Calculated properties

[r2SCAN+rVV10] β-Ga₂O₃ (010) facet (fluorinated, rearranged, F in terminal and bridging positions) after an areal HF uptake of 1.5 nm⁻², surface area of 1.37 nm² per cell (remark: a rebuilt layer, which a real surface needn't reach): number of severed backbonds in the slab cell = 1
[HSE06] TaPd2 [Immm], r2SCAN structure, axes a < b < c: Sharvin conductance per unit area through the (001) plane = 0.497 ×10¹⁵ S/m², Sharvin conductance per unit area through the (100) plane = 0.902 ×10¹⁵ S/m², Sharvin conductance per unit area through the (010) plane = 0.880 ×10¹⁵ S/m², Sharvin conductance per unit area through the (110) plane = 0.888 ×10¹⁵ S/m², Sharvin conductance per unit area through the (101) plane = 0.887 ×10¹⁵ S/m², Sharvin conductance per unit area through the (011) plane = 0.830 ×10¹⁵ S/m²
[PBE0-D3(BJ) on r2SCAN+rVV10 geometries] organosilicate glass (SiCOH) with 25% of the bridging O atoms replaced by CH₂ (Si₃₂C₁₆O₄₈H₃₂ supercell), reaction Si-C + HCl → Si-Cl + H-C of one molecule with one Si-C bond, one bond chosen as representative, 1.85 Å long, coordination 2 O + 2 C at the attacked Si and 2 H + 2 Si at the leaving C, angles to the bond at that C 110°, 110°, 111° (remark: the glass is a bond-switching model): theoretical zone-center band gap of the bare supercell before adding the molecule = 7.17 eV, theoretical supercell band gap at Γ with the unreacted molecule nearby = 7.27 eV, theoretical zone-center band gap of the transition-state supercell = 6.42 eV, theoretical zone-center band gap of the reacted supercell = 7.21 eV
[PBE0-D3(BJ)//ωB97X-D3(BJ)] SbCl₃ + H₂O dissociation channel of the isolated SbCl₃(OH₂) molecule (remark: not checked against measurements): bond dissociation energy at 0 K = 0.30 eV
[optB88-vdW//rev-vdW-DF2] RuO4 adsorbed on Ru(0001) precovered with 7.9 NH per nm², 1.02 nm² cell (remark: the same calculation in rev-vdW-DF2 missed its lab check on clean surfaces; the layer rearranges into a higher form than its reference, and a lower one may exist; an adsorbed state may be short-lived; it may split as it lands; a ligand has nearly left the adsorbed molecule): ΔΔE_ads vs. clean surface (positive = weaker binding) = 1.22 eV
[LAK on r2SCAN geometries] low-density non-crystalline InGaZnO₄ (mass density 5.24 g/cm³), In atom (bonded to 5 O and 1 H; to 5 O without the defect; 2.17 Å from the defect) at an O vacancy holding two H (charge 0; as two H on metals; the missing O was bonded to 2 In and 2 Zn; nearest metals Zn at 2.1 Å, In at 2.2 Å, Zn at 2.6 Å, In at 3.2 Å and Ga at 3.4 Å) (remark: such values missed their lab check, which had only other elements; a learned potential made the glass; includes a lasting rearrangement of the glass; the sign means little, as η is near 1): QCC C_Q for In-115 = -201 MHz
[rev-vdW-DF2//r2SCAN+rVV10] bare Cu(111), reaction C4H9S* + H2 → BuSH + H* at a full inhibitor layer of butanethiol (bound by BuSH → C4H9S* + ½ H2; 6.1 per nm²), 1.48 nm² cell (remark: r2SCAN+rVV10 missed its lab check on layers' densities and losses): adsorbed-product state energy with respect to the isolated reactants = 0.73 eV, reaction energy from the separated reactants to the separated products = 1.47 eV, ΔE_rxn (separated reactants → separated products, surface annealed) = 1.22 eV, product desorption energy = 0.75 eV
[transition-state theory on r2SCAN+rVV10] W(110) (clean surface), reaction HfCp2Cl2 → C10H9Cl2Hf* + H* (by C-H scission; HfCp2Cl2 = dichlorobis(cyclopentadienyl)hafnium) at a full inhibitor layer of acetic acid (bound by AcOH → C2H3O2* + ½ H2; 7.4 per nm²), at a gas pressure of 10 Pa, in a 1.48 nm² simulation cell (remark: not checked against measurements; from a constrained structure, not a true saddle; the inhibitors move aside, over an unknown barrier; with estimated vibrations): log10(A / s⁻¹) for the reaction from the adsorbed state at 250 °C = 12.0, log10 of the forward rate constant from the adsorbed state (s⁻¹) at 250 °C = -46.4
[ωB97M-V/SMD//B3LYP-D4 with no outer waters] aqueous conversion of [Cu(CH3S)(H2O)4]⁺ (square pyramidal, doublet, ligand bound by 1 thiol S) to [Cu(CH3S)(H2O)5]⁺ (octahedral, doublet, ligand bound by 1 thiol S), balanced by liquid water; ligand, in any protonation state: methanethiolate (remark: not checked against measurements): standard-state Gibbs free energy change (25 °C) = 5.3 kJ/mol
[r2SCAN+rVV10//rev-vdW-DF2] L12 scandium trialuminide [Pm3̄m] (remark: counts from a magnetic state of an element, which rev-vdW-DF2 finds nonmagnetic): enthalpy of formation = -0.50 eV atom⁻¹; vs experiment: formation enthalpy -174 kJ/mol (L12 ordered cubic, 300 K)
[r2SCAN+rVV10] (101̄4) MgCl₂ surface, reaction MgI* + Cl* → Mg vacancy + MgClI(g) at a top Mg atom (originally bonded to 5 Cl), surface area of 1.56 nm² per cell (remark: not checked against measurements): energy change on desorption of the etch product = 3.19 eV
[LAK on r2SCAN geometries] amorphous In-Ga-Zn oxide (In:Ga:Zn = 1:1:4), O atom (bonded to 2 In and 2 Zn at 1.95 to 2.31 Å), defect-free, quenched sample 1 (remark: such values missed their lab check; a learned potential made the glass): nuclear quadrupole coupling constant C_Q of ¹⁷O = 2.38 MHz
[harmonic transition-state theory on r2SCAN+rVV10//rev-vdW-DF2] CHNH* dissociation to CNH* + H* at the (110) surface of molybdenum (remark: the same calculation in rev-vdW-DF2 missed its lab check on barriers): log10 k_fwd (s⁻¹) at 200 °C = 2.2, log10 k_fwd (s⁻¹) at 300 °C = 4.2, log10 k_fwd (s⁻¹) at 400 °C = 5.6, log10(k_rev/s⁻¹) at 300 °C, per site at unit coverages = 2.3
[r2SCAN+rVV10] H/Si(110) at 1 ML coverage (one H atop each surface Si), gain peak (mostly the antisymmetric deformation of CH3 bonded to Si) in the infrared difference spectrum (after less before, reacting groups only, field normal to the surface, 20 cm-1 line width) of the step Si-H* + SiMe3(NMe2) → Si-SiMe3* + HNMe2, in-plane cell area of 1.3 nm² (remark: not checked against measurements; this method's intensities are noisy on Si and Ge, and weak ones by twofold or more; the product may have lower forms): IR intensity gain per cell, expressed as a single line of equal peak height = 3.1 km/mol
[rev-vdW-DF2] PdAl intermetallic [P2₁3], (201) face, outer planes as cut: Al/Al/Al/Al at depths of 0.0/0.3/0.7/1.0 Å (remark: not checked against measurements): vacuum work function = 4.25 eV
[LDA on r2SCAN+rVV10 geometries] t-ZrO₂ (110) slab in vacuum (P42/nmc, 6 cation layers), orientation referred to a 3.6 Å × 3.6 Å × 5.2 Å cell, in-plane strain ε_xx = ε_yy = +1.5%, uncovered faces, symmetry kept fixed (remark: not checked against measurements): excess energy of the equally strained parent bulk over the zero-strain bulk monoclinic polymorph (P21/c) = 105.5 meV per cation
[harmonic transition-state theory on optB88-vdW//rev-vdW-DF2] step in which adsorbed Ti(NH)F₂ and adsorbed H react to give adsorbed Ti(NH)F and adsorbed HF on N/Ti-terminated TiN(100) (remark: the same calculation in rev-vdW-DF2 missed its lab check on barriers; freeing the products takes more than this barrier; a reactant or product has no intact minimum): log10(k_f/s⁻¹) at 200 °C, per site at unit coverages = -9.2, log10(k_f/s⁻¹) at 300 °C, per site at unit coverages = -5.4, log10(k_f/s⁻¹) at 400 °C, per site at unit coverages = -2.7
[PBEsol + Boltzmann transport with electron-phonon scattering] LiPd₂Tl intermetallic [I4/mmm] (remark: the same calculation in r2SCAN missed its lab check on Hall coefficients for a constant mean free path; so anisotropic that a polycrystal's value can lie far from the mean): low-field ordinary Hall constant at 295 K for a field applied along the a direction (positive if hole-like) = -0.820 ×10⁻¹⁰ m³/C, low-field ordinary Hall coeff. (295 K, B ∥ c, n-type negative) = 1.26 ×10⁻¹⁰ m³/C, directionally averaged low-field Hall coefficient R_0 at T = 295 K = -0.127 ×10⁻¹⁰ m³/C, μ_Hall (295 K, e-ph scattering only, from direction-averaged quantities) = 2.6 cm2/V·s
[HSE06] HZO (HfZrO₄) [Pc], F–vacancy defect pair (F_O–V_O), polar orthorhombic phase, Hf and Zr in alternate (001) planes, charge 0, spin 1/2, on the O site with 2 Hf and 1 Zr at a mean 2.11 Å and the O site with 2 Hf and 2 Zr at a mean 2.19 Å, about C1 symmetry, nucleus: Zr with 6 O at 2.07 to 2.25 Å, with the most spin: Voronoi spin population of the atom = 0.200 electrons, integrated s spin density inside the atomic PAW sphere = 0.014 electrons, l = 1 component of the spin population in the atom's PAW sphere = 0.002 electrons, N_d↑ − N_d↓ in the atom's PAW sphere = 0.121 electrons, f-electron spin density integrated over the atomic PAW sphere = 0.001 electrons
[PBE0-D3(BJ)//ωB97X-D3(BJ)] electron-impact cracking of WCl₂Br₃ gas to WCl₂Br₂⁺ + Br + 2e⁻ (remark: not checked against measurements): 0 K thermochemical threshold energy = 10.04 eV
[HSE06] nitrogen incorporated in place of oxygen in an amorphous Ga-Zn-O network (Ga-to-Zn ratio of 2 to 1), at an O site with original bond lengths of 1.81 and 1.88 Å (Ga–O) and 1.99 Å (Zn–O), E_F at the CBM, relative to ½N₂ and ½O₂ (remark: a learned potential made the glass; not checked against measurements, and a related check on crystals missed; a single hole may be bound too weakly; one site in one model): formation energy in charge state 0 = 4.51 eV
[r2SCAN+rVV10] OH-terminated amorphous Al₂O₃ (7.2 OH nm⁻²), surface O atom (bonded to H and Al, and to W of the adsorbate; level with the adsorbate-free surface's top heavy atom) beside intact adsorbed WOCl4, surface coverage 0.90 nm⁻² (remark: one small patch, and a learned potential made the glass; the surface is metastable, as it has a lower form; a bond of the surface opens): r(O-H) = 0.97 Å, r(O-Al) = 1.81 Å, d(O–W_ads) = 2.22 Å
[BEEF-vdW on rescaled rev-vdW-DF2 geometries] Co/Si-terminated CoSi(100) slab with Ge substituted for one of its top-layer Si atoms (remark: the same calculation in rev-vdW-DF2 missed its lab check on pure metals): impurity segregation energy, E(this site) − E(same site type 4.4 Å deep) = -0.85 eV
[transition-state theory on PBE0-D3(BJ)] the gas-phase reaction RuF5 + SiH4 → RuHF4 + SiH3F (remark: not checked against measurements; the reactants first form a complex; oxidative addition wasn't searched): log10 of the pseudo-first-order rate constant in s⁻¹ at 100 Pa of co-reactant and 400 °C = 6.2